Crystal; Space group; Method; V/N [Å³ per atom]; measured
ε-tetramanganese nitride; -; r2SCAN meta-GGA; 12.5; volume 11.57 Å³/atom (diffraction)
LuO6OsSr2; P21/c; HSE06 hybrid DFT; 13.4; -
potassium metaantimonate; R-3; r2SCAN meta-GGA; 15.4; volume 15.11 Å³/atom (diffraction)
TiMnH4; P4/mmm; r2SCAN meta-GGA; 6.9; -